Q: What does r2SCAN+D4 give for Cs2SrCdCl6 (Fm-3m, #225) (biaxial ε∥ = -0.8%, (110) plane)?
A: The average volume per atom is 32 A^3/atom.

Task: estimate the MACE-MPA-0 (machine-learned potential) result for Cd5S3Te2 (I-4m2, #119).
Answer: average volume per atom 30 A^3/atom

Q: What does optB88-vdW give for Ba2GaAl (R3m, #160)?
A: The average volume per atom is 40 A^3/atom.

Task: estimate the PBEsol result for VNb4 (C2/m, #12).
Answer: average volume per atom 17 A^3/atom

Task: estimate the LDA result for Sr3CaO4 (Pm-3m).
Answer: average volume per atom 16 A^3/atom

Q: What does HSE06 give for Ba2N2H (C2/c)?
A: The average volume per atom is 21 A^3/atom.

Q: What does r2SCAN give for In4P3Sb (Amm2) (+0.75% biaxial strain in the (100) plane)?
A: The average volume per atom is 28 A^3/atom.

Task: estimate the rev-vdW-DF2 result for Hf2IClBr4 (Pm, #6).
Answer: average volume per atom 31 A^3/atom

When Mn2Sn (P63/mmc) is measured, the volume is 15.48 Å³/atom (diffraction).
Q: What does PET-OMat-S (machine-learned potential) give for Mn2Sn (I4/mmm)?
A: The average volume per atom is 16 A^3/atom.

Task: estimate the PBEsol result for Mg2BeHgZn2Te6 (C2).
Answer: average volume per atom 29 A^3/atom

Task: estimate the r2SCAN result for Na2Al2STeSe2 (C2).
Answer: average volume per atom 27 A^3/atom

Q: What does r2SCAN give for LiAgIn2Se2S2 (C2, #5)?
A: The average volume per atom is 25 A^3/atom.

Q: What does LDA give for Hf4C3N (Cmmm, #65)?
A: The average volume per atom is 12 A^3/atom.

Task: estimate the HSE06 result for Mg4ZnS4Te (I-4).
Answer: average volume per atom 24 A^3/atom

When KNO2 (Cm) is measured, the volume is 18.41 Å³/atom (diffraction).
Q: What does PBEsol give for KNO2 (Amm2, #38)?
A: The average volume per atom is 16 A^3/atom.

Q: What does SCAN give for YScNb2Ge2 (P4mm, #99)?
A: The average volume per atom is 20 A^3/atom.

Q: What does HISS give for BaSrAu4Ag2Zn4 (C2/m, #12)?
A: The average volume per atom is 22 A^3/atom.

Q: What does LDA give for GeSiC (P3m1, #156)?
A: The average volume per atom is 13 A^3/atom.

Task: estimate the PBEsol result for Mn4Al3In (I4/mmm, #139).
Answer: average volume per atom 14 A^3/atom

Q: What does WC give for MgZr2Ti (P4/mmm, #123)?
A: The average volume per atom is 21 A^3/atom.

Task: estimate the LDA result for Hf3TiIn (Imm2, #44) ([100] axis strained uniaxially by +1%).
Answer: average volume per atom 20 A^3/atom

Q: What does PBEsol give for Ba3Sr3Se2Te4 (C2, #5)?
A: The average volume per atom is 37 A^3/atom.

Q: What does r2SCAN give for CaInFeF6 (P312)?
A: The average volume per atom is 17 A^3/atom.

Q: What does r2SCAN+D3(BJ) give for ZrMoS4 (Pm) (-1.5% biaxial strain in the (001) plane)?
A: The average volume per atom is 19 A^3/atom.

Task: estimate the WC result for B3PAsSb (Imm2, #44).
Answer: average volume per atom 14 A^3/atom

Q: What does r2SCAN+D3(BJ) give for LaH2Br (R-3m, #166)?
A: The average volume per atom is 19 A^3/atom.

Task: estimate the SevenNet-l3i5+D3(BJ) (machine-learned potential) result for SOCl2 (P21/m, #11).
Answer: average volume per atom 24 A^3/atom

Q: What does PET-MAD-S 1.6 (machine-learned potential) give for Al2InGaAsSb3 (Amm2, #38)?
A: The average volume per atom is 29 A^3/atom.

Task: estimate the r2SCAN result for Ca2La4CoNi3 (Cm, #8).
Answer: average volume per atom 27 A^3/atom

Task: estimate the HISS result for LiFeBr4 (I-4).
Answer: average volume per atom 34 A^3/atom

Q: What does PET-OMat-S (machine-learned potential) give for KNaCd2Bi2 (P4mm, #99)?
A: The average volume per atom is 34 A^3/atom.

Q: What does PBEsol give for Ta4NiIr7 (C2/m) (-2% biaxial strain in the (001) plane)?
A: The average volume per atom is 14 A^3/atom.